DFT results

formula & symmetry & case & observed & method & remark & result \\
\hline
MgZnAl4O8 & F-43m & - & - & DFT-PBEsol & - & a-axis lattice constant 8.102 Å; calculated density 4.067 g/cm^3; ⟨d$_{NN}$⟩ 1.923 Å; mean Al–neighbor distance (6 nearest neighbors) 1.920 Å \\
ordered NiCl$_{1.5}$Br$_{0.5}$ & C2/m & sheet, number of layers: 1 & - & DFT-PBE & - & magnetic moment 0.67 μB per atom \\
PtSSe & P21/m & sheet, 2 layers & - & rev-vdW-DF2 & - & ionization energy 5.45 eV \\
ordered HgGaSe$_{1.5}$Te$_{0.5}$ & P3m1 & Cd$_{Hg}$ defect (1-fold site), 12.5% Cd substitution & - & PBE+D3(BJ) & - & a-axis lattice constant 3.754 Å; lattice parameter c 16.96 Å; mean distance between the dopant and the closest atom 2.566 Å; volumetric strain based on volume per atom -0.099 % \\
ordered LiIn$_{0.5}$Al$_{0.5}$S$_2$ & I$\bar{4}$ & Ga$_{In}$ defect, 1 of 4 replaced & - & PBE+D3(BJ) & - & substitution energy -0.34 eV \\
L12 Fe$_3$Ge(111) slab & - & 6.2-Å-thick slab & - & DFT-PBEsol & doubtful & D(E) averaged from about 0.2 eV below to about 0.2 eV above E$_F$ 0.653 states/eV per atom; spin polarization P close to the Fermi level -23.68 % \\
Heusler Co2FeGe & Fm-3m & - & formation enthalpy = -46 kJ/mol (give or take 0.022, at 298 K, by direct synthesis calorimetry) & MACE-MPA-0 (machine-learned potential) & - & formation energy from the elements -0.16 eV per atom \\
Heusler TiFe2Sn & Fm-3m & - & - & DFT (LDA) & - & D(E) averaged from about 0.4 eV below to about 0.4 eV above E$_F$ 0.401 states/eV per atom \\
Li2RbH3 (11-20) surface & P-3m1 & 10.0 Å thick & - & DFT-PBE & doubtful: the cells may differ in a second way, such as a distortion that only some of them made, so their differences needn't come from the stated change & calculated band gap E$_g$ 1.96 eV \\
InGaN2 & Cm & (010) surface, 10.1 Å film & - & DFT (LDA) & doubtful: it includes the strain energy of another functional's geometry & surface energy 1.73 J/m^2 \\
lithium scandium telluride (LiScTe$_2$) & R3m & - & - & hybrid DFT (HSE06) & - & calculated band gap E$_g$ 2.07 eV \\
Mg2SnSiN4 & I-4 & (100) surface, 4.7 Å film & - & WC & doubtful: it includes the strain energy of another functional's geometry & surface energy 1.63 J/m^2 \\
TiSi & Cmmm & - & TiSi (Pnma): formation enthalpy = -145 kJ/mol (direct reaction calorimetry) & DFT-PBEsol & - & formation energy from the elements -0.62 eV per atom \\
B3NP2 & Imm2 & (100) surface, 7.5 Å film & - & DFT-PBEsol & - & surface energy 1.35 J/m^2 \\
ruthenium silicide (Ru$_2$Si) & Pnma & (001) facet, 7.4-Å-thick slab & - & MACE-MPA-0 (machine-learned potential) & - & surface energy 2.33 J/m^2 \\
HfSn intermetallic & P2$_1$3 & (001) facet, 11.2-Å-thick slab & - & DFT-PBE & - & D(E) averaged from about 0.2 eV below to about 0.2 eV above E$_F$ 0.593 states/eV per atom \\
wurtzite tin carbide & - & - & - & DFT-PBEsol & doubtful & mean high-frequency relative permittivity 9.863; long-wavelength refractive index n$_∞$ averaged over polarisation directions 3.141 \\
ordered Hf$_{0.5}$Zr$_{0.5}$O$_2$(010) slab & P2$_1$/m & 7.1-Å-thick slab & - & DFT-PBEsol & - & ionization energy 5.85 eV \\
sodium iodide(110) slab & Fm$\bar{3}$m & 11.3-Å-thick slab & - & DFT-PBEsol & - & surface energy 0.23 J/m^2 \\
hafnium zirconium tungsten carbide (Hf$_2$ZrWC$_4$) & C2/m & (010) facet, 6.4-Å-thick slab & - & PET-MAD-S 1.6 (machine-learned potential) & - & surface energy 3.23 J/m^2 \\
molybdenum rhenium sulfide (MoReS$_4$) & Cm & sheet, number of layers: 1 & - & vdW-DF-cx & - & WF 4.55 eV \\
1T-tin diselenide & P$\bar{3}$m1 & sheet, N = 4 layers & - & MACE-MPA-0+D3(BJ) (machine-learned potential) & - & energy of cleavage 0.39 J/m^2 \\
ordered Sn$_{0.625}$Si$_{0.375}$ & P$\bar{4}$3m & - & - & r2SCAN+rVV10 & doubtful: it includes the strain energy of another functional's geometry & formation energy from the elements 0.14 eV per atom \\
indium monotelluride(001) slab & Fm$\bar{3}$m & 9.4-Å-thick slab & - & DFT (LDA) & doubtful: it includes the strain energy of another functional's geometry & surface energy 0.39 J/m^2 \\
tantalum molybdenum nitride (TaMo$_3$N$_4$) & - & (10-10) film, around 7 angstroms thick, outermost nitrogen swapped out for arsenic & - & DFT-PBEsol & - & WF 5.07 eV \\
2H-tin disulfide & P$\bar{3}$m1 & Se$_{S}$ defect, 1 of 18 replaced & undoped SnS2 (2H, P-3m1): band gap = 2.2 eV (indirect) & PBE+D3(BJ) & - & calculated largest energy gap near the Fermi level 1.303 eV; calculated HOMO-LUMO energy gap ΔE$_{HL}$ 1.303 eV \\
Ga$_3$PSb$_2$(100) slab & I$\bar{4}$m2 & 6.3-Å-thick slab & - & r2SCAN+D3(BJ) & doubtful: it includes the strain energy of another functional's geometry & surface energy 0.77 J/m^2 \\
t-hafnium oxide(100) slab & - & 3.5-Å-thick slab & bulk HfO2 (monoclinic, P21/c): smallest direct gap = 5.61 eV (powder, 300 K, diffuse reflectance) & HSE06@PBE & - & calculated E$_g$ (direct) 5.754 eV \\
cubic cadmium selenide & F$\bar{4}$3m & - & CdSe (P63mc): volume = 28.05 Å³/atom (diffraction) & PET-OMat-S (machine-learned potential) & - & atomic volume 29.9 Å^3/atom \\
rock-salt cadmium oxide(001) slab & - & 9.4-Å-thick slab & - & DFT (r2SCAN) & - & ionization energy 4.98 eV \\
aluminum gallium phosphide (AlGa$_5$P$_6$) & P31m & - & - & DFT-PBE & - & atomic volume 20.9 Å^3/atom \\
ordered Ga$_{0.5}$Al$_{0.5}$N & Pmc2$_1$ & Hg$_{Ga}$ defect, 1 of 8 replaced & - & PBE+D3(BJ) & - & net spin magnetic moment per cell 1 μB; maximum spin magnetic moment on a single atom 0.279 μB \\